According to r²SCAN, Th5Si4 in Pnma has an enthalpy of formation of -0.67 eV atom⁻¹.
At the r2SCAN+rVV10 level, a (11-23) slab of ordered Hf0.5Ti1.5S3 in R-3 shows a WF of 4.58 eV.
At the r²SCAN level, the (11-20) surface of Li6Hg3Al4SiS14 in P3 shows a surface formation energy of 0.38 J m⁻².
According to r²SCAN, a (012) slab of Ga3InGe2S2 in Pc has a surface formation energy of 0.56 J m⁻².
At the r2SCAN+D4 level, Sb2Te3 in Pnma shows a shear modulus of elasticity of 7 GPa and a Young's modulus of 20 GPa. In the lab, Sb2Te3 (R-3m) shows a shear modulus of 18 GPa (polycrystal, 300 K, resonant ultrasound) and a Young's modulus of 45 GPa (polycrystal, 300 K, resonant ultrasound).
At the r2SCAN+U level, AgMo2P3O12 in C2 shows an enthalpy of formation of -2.18 eV atom⁻¹.
At the r²SCAN level, Al5Ni8Mn7 in I4/mmm shows a cell volume per atom of 12.4 Å3/atom.
According to r²SCAN, a (001) slab of Gd5Ba2Te7 in I4/mmm has a surface formation energy of 0.27 J m⁻².